Calculated properties

formula	space group	case	method	remark	result	measured
Ti3Cr2Si3	P63/mcm, hexagonal	point defect H_{i}^×, 32 atoms per supercell	LDA	doubtful: the average over energy may be far from the value at the Fermi level itself, and can even change the other way	density of states within about 0.4 eV of the Fermi energy 0.823 states/eV per atom	-
FeSn4	P4/mcc	(101) surface, 6.4 Å film	PBEsol	-	magnetic moment 0.2 Bohr magnetons per atom	-
RbCrSnSe4	Pm, monoclinic	point defect In_{Sn}, 1 out of 4	PBEsol+DMFT	-	largest local d moment surviving at long times in the paramagnet 3.231 Bohr magnetons; maximum equal-time d-shell moment 3.446 Bohr magnetons	-
Ba3Sr	P-6m2, hexagonal	(11-20) surface plane, 8.6 Å thick film	HSEsol	doubtful: it includes the strain energy of another functional's geometry	E_surf 0.4 J m⁻²	-
LaCu2GaGe	P4/nmm, tetragonal	(100) surface plane, 6.3 Å thick film	r²SCAN	-	average distance from each atom to its closest neighbor 2.553 angstrom; slab thickness between the outermost nuclei 4.318 angstrom; min. internuclear distance 2.335 angstrom	-
SrInSn4	Immm, orthorhombic	point defect V_{In}^×, 24-atom cell, μi = μi(pure element)	r²SCAN+SOC	doubtful: it includes the strain energy of another functional's geometry	formation energy 0.1 eV	-
Ti2In2AgAl3	Pmmm, orthorhombic	-	PBEsol+DMFT	-	largest local d moment surviving at long times in the paramagnet 0.148 Bohr magnetons; maximum equal-time d-shell moment 1.677 Bohr magnetons; ratio of the quasiparticle effective mass to the band mass 1.167	-
ScTe	P63/mmc, hexagonal	-	r²SCAN	-	density of states within about 0.4 eV of the Fermi energy 0.660 states/eV per atom	-
Cu2ZnO4	R3m, rhombohedral	point defect Al_{Zn} (6-fold site), 1 out of 4	SOGGA	doubtful: it includes the strain energy of another functional's geometry	substitution energy E_sub -5.2 eV	-
La8CoPd3	R-3m, rhombohedral	-	PBEsol	doubtful: the cell and its end members may not have kept one structure	mixing energy relative to La2Pd and La2Co in the R-3m structure -6.854 meV per atom	-
Sc6RuGa2	P-62m, hexagonal	(10-10) surface plane, 13.2 Å thick film	r²SCAN	-	density of states within about 0.2 eV of the Fermi energy 1.187 states/eV per atom	-
AuSn2	C2/c, monoclinic	(001) surface plane, 6.4 Å thick film	r²SCAN	-	average distance from each atom to its closest neighbor 2.774 angstrom; slab thickness between the outermost nuclei 5.202 angstrom; min. internuclear distance 2.726 angstrom	-
Ta2CrFe3	R-3m, rhombohedral	point defect V_{Cr}^×, 24-atom cell, μi = μi(pure element)	PBEsol	-	formation energy 2.3 eV	-
CuSbSe	P213, cubic	point defect Sn_{Sb}, 1 out of 8	PET-OMat-S (machine-learned potential)	-	substitution energy E_sub -0.4 eV	-
InAl7N8	Cm, monoclinic	point defect V_{Al}^× (site 1 of 5), 32 atoms per supercell	r²SCAN+rVV10	-	total magnetization of the cell 3 Bohr magnetons; largest single-site spin moment (m_max) 0.600 Bohr magnetons	-
pyrite-type GeN2	-	point defect Se_{N}, 1 out of 16	SevenNet-l3i5 (machine-learned potential)	-	substitution energy E_sub 3.1 eV	-
InGa3N2Sb2	C2, monoclinic	-	SOGGA11	doubtful: it includes the strain energy of another functional's geometry	ΔEf 0.1 eV/atom	-
NbPd2	I4/mmm	(100) surface, 5.0 Å film	HSE06	doubtful: it includes the strain energy of another functional's geometry	E_surf 2.2 J m⁻²	-
Sr2Pd3AlSi4	P-4m2, tetragonal	-	PBEsol	-	density of states within about 0.4 eV of the Fermi energy 0.369 states/eV per atom	-
Pd4Ni	I4/mmm, tetragonal	-	PBEsol	-	Debye temperature ΘD from the average sound velocity 342.1 K	-
W3Si4	I4/mmm, tetragonal	-	r²SCAN+SOC	-	ΔEf -0.2 eV/atom	-
A15 V3Pt	Pm-3n, cubic	point defect Hf_{V}, dopant: Hf, 4.17%	vdW-DF2	-	density of states within about 0.4 eV of the Fermi energy 1.362 states/eV per atom	-
La4PtNiPd2	Pmm2, orthorhombic	-	r²SCAN+rVV10	-	ΔEf -0.8 eV/atom	-
La2Rh3Co2B4	Fmmm	neutral La vacancy, 33-atom cell, from the pure elements	r²SCAN	-	formation energy 2.8 eV	-
Ca4Cu	Pm-3m, cubic	point defect O_{i}^×, 40 atoms per supercell	PBEsol	doubtful	density of states within about 0.4 eV of the Fermi energy 0.932 states/eV per atom	-
Sr3SnGe2F18	Immm, orthorhombic	-	mBEEF	doubtful: it includes the strain energy of another functional's geometry	ΔEf -3.3 eV/atom	-
BaAlSnH	P3m1, trigonal	(11-20) surface plane, 4.6 Å thick film	HISS	-	ionization potential (IP) 3.9 eV	-
Al5Ga3P2Sb6	Pm, monoclinic	-	LAK	-	calculated energy gap 0.2 eV	-
antiferrodistortive SrTiO3	-	-	DSH	-	calculated largest eigenvalue gap in the neighborhood of the Fermi level 4.377 eV; calculated energy of the lowest unoccupied state relative to the highest occupied state 4.377 eV	band gap 3.22 eV (perovskite, single crystal, 8 K, photoluminescence)
Nb2Cr3Si	R-3m, rhombohedral	point defect Cr_{Nb}^×, 24 atoms per supercell	PBEsol+SOC	-	density of states within about 0.4 eV of the Fermi energy 0.755 states/eV per atom; total magnetization of the cell 0.303 Bohr magnetons; largest single-site spin moment (m_max) 0.557 Bohr magnetons; maximum absolute m_orb over all atomic sites 0.007 Bohr magnetons	-
AgCu2PS4	Pmn21	Se substituting for S (site 1 of 3), 1 in 16	PET-OMat-S (machine-learned potential)	-	substitution energy E_sub 0.3 eV	-
Sn3Si5Ge8	R3m, rhombohedral	point defect P_{Ge} (site 4 of 8), dopant: P, 4.17%	r²SCAN	-	unit-cell parameter a 4.076 angstrom; unit-cell parameter c 79.68 angstrom; ⟨d⟩ from the doped site to its 4 NNs 2.397 angstrom; per-atom volume change ΔV/V0 -0.375 %	-